Within DFT-PBEsol, a P_{As} center (site 2 of 2) in Sn4As3 (R-3m, no. 166) (P doping level: 8.33%) is found to have a density of states within about 0.4 eV of the Fermi level of 0.351 states/eV per atom.

Within PBE+D3(BJ), an ultrathin sheet of YInSSe2 (R3m, no. 160) (3L) (remark: doubtful) is found to have an electron affinity of 6.70 eV.

TaWCSi (P-1, no. 2) (ε_biaxial = +1.2%, strain plane (001) in the ordered-cell basis) was studied in DFT-PBEsol, where its lattice constant a equals 3.124 Å, its lattice constant b equals 5.845 Å and its lattice constant c equals 6.256 Å.

Experiment gives HfSi (Pnma) a volume of 16.97 Å³/atom (diffraction). Within DFT-PBEsol, FeB-type HfSi is found to have a volume of 16.8 Å³/atom.

ordered Sn0.25Si0.25Ge0.5O2 (P2, no. 3) was studied in rigid-ion Morse (force field), where its elastic Debye temperature equals 646.5 K.

ScInGa2Al4O12 (Pm, no. 6) was studied in DFT-PBEsol, where its density equals 4.744 g/cm³, its mean distance to the nearest neighbour equals 1.866 Å, its lattice constant a equals 6.111 Å, its lattice constant b equals 3.033 Å, its lattice constant c equals 11.71 Å and its β of the conventional cell equals 104.9 °.

Measurements on bulk GaSe (2H epsilon layered hexagonal, P-6m2) find a smallest direct gap of 2.02 eV (300 K, optical absorption). A sheet of GaSe (P-6m2) (1 layer) was studied in r2SCAN+D3(BJ), where its calculated smallest direct gap equals 2.627 eV.

Within DFT-PBE, Y3TlZnAs2P2 (Cmm2) is found to have a mean electron mass of 0.73 m_e.